r2SCAN gives monoclinic Ge4 Se3 Sn2 Te3 in C2/m a calculated minimum direct band gap of 0.294 eV.
r²SCAN-L predicts that monoclinic I2 O1 Te1 in P21/c (external pressure of 1 GPa) has an electron effective mass m* of 0.99 mₑ.
r2SCAN predicts that cubic Ga1 Mg1 Ni2 in Pm-3m has a formation energy of -0.29 eV atom⁻¹.
PBEsol predicts that Co4PtFe in Pmm2 has an atomic volume of 11.5 Å³/atom.
r2SCAN gives rhombohedral sodium trichloride in R-3m (uniaxial ε_[1-100] = +1%, ε⊥ = 0) (remark: doubtful) a directionally averaged hole effective mass (harmonic mean) of 2.340 mₑ.
In experiments on unstrained NiMnSb (F-43m), the volume is 17.29 Å³/atom (diffraction). PBEsol gives half-Heusler NiMnSb in F-43m (ε_biax = +1.5% in the (001) plane) an atomic volume of 16.7 Å³/atom.
HSE06+D3(BJ) predicts that rhombohedral Ag2 S3 in R-3m (external pressure of 7.5 GPa) has an atomic volume of 15.8 Å³/atom.
MACE-MPA-0 (machine-learned potential) gives trigonal C2 Nb3 P2 Zr1 in P3m1 a modulus of rigidity (Hill average) of 122.4 GPa, an E_VRH of 311.0 GPa, a C11 of 358.8 GPa, a C12 of 132.5 GPa, a C13 of 170.4 GPa and a C33 of 378.0 GPa.
PET-OMat-S (machine-learned potential) predicts that Lu6P2SbAs3 in Cm has an atomic volume of 23.3 Å³/atom.
mBEEF predicts that trigonal Ag1 Bi2 in P-3m1 has an atomic volume of 27.7 Å³/atom.
r2SCAN predicts that monoclinic Hg1 Ir1 O4 in P2/m has a density of states N(E) averaged over approximately EF ± 0.2 eV of 0.634 states/eV per atom.
PET-OMat-S (machine-learned potential) predicts that hexagonal Au3 Ba1 Ni2 in P6/mmm has a formation energy of -0.28 eV atom⁻¹.
r2SCAN predicts that Mn2Ru3Zn in P-3m1 (remark: doubtful) has a formation energy of -0.08 eV atom⁻¹.
LDA gives trigonal Al1 C1 Ti1 W1 in P-3m1 a calculated band gap Eg of 0.00 eV.
r2SCAN gives orthorhombic Ag4 Au5 Pd1 in Cmmm an atomic volume of 17.1 Å³/atom.
r2SCAN predicts that tetragonal Ce2 Pt4 Sn3 Zn1 in P-4m2 has a density of states N(E) averaged over approximately EF ± 0.2 eV of 1.812 states/eV per atom, a degree of spin polarisation around EF of 69.18 % and a max. atomic spin moment ms of 0.774 Bohr magnetons.
r2SCAN predicts that trigonal Co6 Ge4 Pt1 in P3m1 (ε_biax = -3% in the (0001) plane) (remark: doubtful) has an E_strained − E_unstrained of 20.50 meV/atom and an average in-plane stress (σxx + σyy)/2 (tensile > 0) of -8.461 GPa.
r2SCAN gives orthorhombic Ag2 Nb1 Ta3 W2 in Pmm2 a formation energy of 0.21 eV atom⁻¹.
PBEsol gives Hf2SiGe in Pmc21 a density of 10.96 g/cm3, a nearest-neighbor distance averaged over all atoms of 2.617 angstrom, a unit cell dimension a of 3.832 angstrom, a unit-cell parameter b of 5.260 angstrom, a unit-cell edge length c of 6.878 angstrom and an average nearest-neighbor distance at the 7-coordinate Hf site of 2.762 angstrom.
When AsS (C2/c) at ambient pressure is measured, the volume is 25.07 Å³/atom (diffraction). LDA gives monoclinic arsenic monosulfide in C2/c (external pressure of 3 GPa) an atomic volume of 19.9 Å³/atom.
PET-OMat-S (machine-learned potential) gives orthorhombic Bi1 Sc4 Se3 in Pmmm (-1.2% strain applied along the [010] axis) an atomic volume of 22.2 Å³/atom.
LDA predicts that rhombohedral Ag1 Co2 Sn4 in R-3m has a formation energy of -0.13 eV atom⁻¹.
HSE06 gives orthorhombic Bi1 Ca2 Cd1 P1 in Cmc21 an atomic volume of 27.2 Å³/atom.
PET-OMat-S+D3(BJ) (machine-learned potential) gives trigonal Bi2 S4 Zn1 in P-3m1 (remark: without LO-TO splitting) a maximum zone-center phonon frequency (no LO-TO splitting) of 300 cm^-1.